First-principles data

* Gd4Ba3O9 in #146: DFT-r2SCAN (remark: the magnetic order is undecided) maximum on-site magnetic moment 6.83 Bohr magnetons, magnetisation μ0M 0.00 T, energy of the lowest non-ferromagnetic order relative to the ferromagnetic state -2 meV per magnetic atom
* ZrPbLi2F8 in #82: DD-RSH-CAM with spin-orbit coupling calculated E_gap 8.9 eV
* PbCsTeF7 in #31: DFT-r2SCAN net magnetic moment μ 0.0 μB/atom
* Os4LaB4 in #86: DFT-r2SCAN calculated E_gap 0.0 eV
* Au7K4Ge2 in #166: DFT-PBE density ρ 7.81 g/cm^3, decomposition energy (negative if stable) -49 meV atom⁻¹, energy of cohesion 2.84 eV per atom, DOS at the Fermi level 0.27 per eV per atom
* PtRhY2 in #225, (111) facet: DFT-r2SCAN γ_surf 1.4 J m-2
* lithium sulfate (Li2SO4) in #122: DFT-r2SCAN cell volume per atom 11 Å³ per atom [lab value: Li2SO4 (P21/c): volume 11.70 Å³/atom (diffraction)]
* Ge grown at 840 °C and doped with Ga to 10^20.28 cm⁻³: our DFT code (r²SCAN) (remark: an upper limit) log10 of the number of compensating elementary charges per cm³ 12
* Ti2B2C in R-3m: DFT-PBEsol net magnetic moment μ 0.0 μB/atom
* SnCd2S4 in #82: HSE06+D3 net magnetic moment μ 0.0 μB/atom
* tetra-auricupride (AuCu), non-spin-polarized: DFT-r2SCAN density ρ 14.89 g/cm^3, energy of cohesion 3.71 eV per atom, DOS at the Fermi level 0.28 per eV per atom [lab value: AuCu (tetra-auricupride, P4/mmm): density 15.03 g/cm³]
* NiZnSb in F-43m, (331) surface, no spin: DFT-PBE γ_surf 0.9 J m-2
* RbGeON in #29, non-spin-polarized: HSE06+D3 calculated E_gap 4.6 eV
* CaSiP2 in #122: DFT-r2SCAN heat of formation -0.8 eV per atom
* rubidium magnesium fluoride (RbMgF3) in #194: DFT-r2SCAN calculated E_gap 7.6 eV
* InScBa2O5 in #46: DFT-r2SCAN cell volume per atom 17 Å³ per atom
* NiThSb in #216, (100) facet, alternative termination, non-spin-polarized: DFT-r2SCAN γ_surf 1.0 J m-2
* scheelite-type cesium pertechnetate in #88, F_O center: the study of a defect in HSE06 (on r²SCAN's structures) impurity donor depth below the bottom of the conduction band with the HSE06 hybrid functional 2.03 eV, HSE06 depth of the defect's deepest level from the nearer band edge 2.03 eV
* SnPb3 in #221, (111) facet: r²SCAN+rVV10 work function Φ 4.0 eV
* Sc5Li4Po6Te4 in #164: r²SCAN+rVV10 DOS at the Fermi level 0.178 per eV per atom
* Ba2Ge in #62: r²SCAN+rVV10 net magnetic moment μ 0.0 μB/atom
* Sn4Au4Cs in #156, (0001) facet, another cut of the same face: DFT-PBE γ_surf 0.4 J m-2
* solid solution of 20 mol% GaSe in InSe, Cd-doped at a level of 10^16.7 cm⁻³, after growth at 325 °C with anion share 1: VASP (PBEsol with hybrid band edges) log10 of the p-type carrier density in 1/cm³ 16.01, log10 of the number of compensating elementary charges per cm³ 16.46, log10 of the solubility limit in cm⁻³ 15.25, supersaturation expressed as a chemical potential difference 0.320 eV
* IrPtBe2 in Fm-3m: DFT-PBE heat of formation -0.7 eV per atom
* PrZrGe in I4/mmm: DFT-r2SCAN density ρ 6.69 g/cm^3, decomposition energy (negative if stable) 20 meV atom⁻¹, DOS at the Fermi level 0.62 per eV per atom
* HF assisted by trifluoroacetic acid at T = 250 °C and P = 15000 Pa: B3LYP-D3(BJ) (remark: the pressure is the additive's, beside 1,000 Pa of HF) transition-state energy with the helper on nitride -0.45 eV, additive-assisted transition-state energy on oxide 0.26 eV
* Fe2ScSi2 in #139: DFT-r2SCAN calculated E_gap 0.0 eV
* Ti3IrGa5H in P-6, no spin: DFT-r2SCAN density ρ 7.99 g/cm^3, energy of cohesion 4.21 eV per atom, DOS at the Fermi level 0.604 per eV per atom
* B2 InY: DFT-PBEsol heat of formation -0.6 eV per atom
* LiCaPt2Al2 in P-3m1: r²SCAN+rVV10 cell volume per atom 18 Å³ per atom
* LaTeCl in #62: r²SCAN+rVV10 heat of formation -2.4 eV per atom
* CaTiBr6 in C2: DFT-HSE06 calculated Eg (direct) 2.64 eV